{"compound": "BaCa2Y", "space_group": "P4/mmm", "method": "DFT (PBEsol)", "bulk modulus [GPa]": 19}
{"compound": "Pd3IrGeSi3", "space_group": "R3, rhombohedral", "method": "N12", "energy of formation [eV per atom]": -0.57}
{"compound": "MoVS2Se2", "space_group": "P3m1", "system": "at 4 GPa", "method": "rVV10", "density of states within about 0.2 eV of the Fermi level [states/eV per atom]": 0.305, "spin polarisation near the Fermi level [%]": -52.52, "largest spin moment on one atom [μB]": 0.709}
{"compound": "Ga4Al4TeSe7", "space_group": "P3m1", "system": "+2% uniaxial strain along [11-20]", "method": "r2SCAN+D3(BJ)", "remark": "without LO-TO splitting", "top optical phonon [cm⁻¹]": 456}
{"compound": "GaAl3P3Sb", "space_group": "R3m, rhombohedral", "method": "DFT (PBEsol)", "energy of formation [eV per atom]": -0.37}
{"compound": "Sr2MnI6", "space_group": "P-31m, trigonal", "method": "r2SCAN meta-GGA", "largest spin moment on one atom [μB]": 4.493}
{"compound": "NbVO5", "space_group": "Ama2, orthorhombic", "system": "(001)-plane biaxial strain: +3.6%", "method": "r2SCAN+D3(BJ)-ATM", "static permittivity": 12.2}
{"compound": "LaRhSi", "space_group": "P4/nmm, tetragonal", "method": "SevenNet-0 (machine-learned potential)", "energy of formation [eV per atom]": -0.97}
{"compound": "In3GaAs3Sb", "space_group": "Pm, monoclinic", "system": "+1.5% axial strain along [001] at fixed cross-section", "method": "PET-OMat-S (machine-learned potential)", "lowest optical phonon at the zone centre (negative if imaginary) [cm⁻¹]": 33.70}
{"compound": "Hf2VPt", "space_group": "Fm-3m, cubic", "method": "HSE06 hybrid DFT", "calculated band gap [eV]": 0.00}
{"compound": "K2Ca2SbAs", "space_group": "P4mm, tetragonal", "method": "MACE-MPA-0+D3(BJ) (machine-learned potential)", "energy of formation [eV per atom]": -0.85}
{"compound": "chalcopyrite AgGaSe2", "system": "+0.8% [110] uniaxial strain", "method": "PET-OMAD-S+D3(BJ) (machine-learned potential)", "remark": "without LO-TO splitting", "top optical phonon [cm⁻¹]": 247, "experimental value": "unstrained AgGaSe2 (I-42d): highest zone-centre phonon 252.1 cm⁻¹ (polarised infrared spectroscopy)"}